Computed values

| crystal | space group | case | measured | method | result |
|---|---|---|---|---|---|
| Al₅W | P6₃22 | (101̄0) surface plane, film 4.2 angstroms in thickness | - | PBE | average DOS within approximately ±0.2 eV of the Fermi level 0.728 states/eV per atom |
| t-lanthanum vanadate | - | - | LaVO4 (P21/c): volume = 13.91 Å³/atom (diffraction) | r2SCAN | cell volume per atom 15.2 Å3/atom |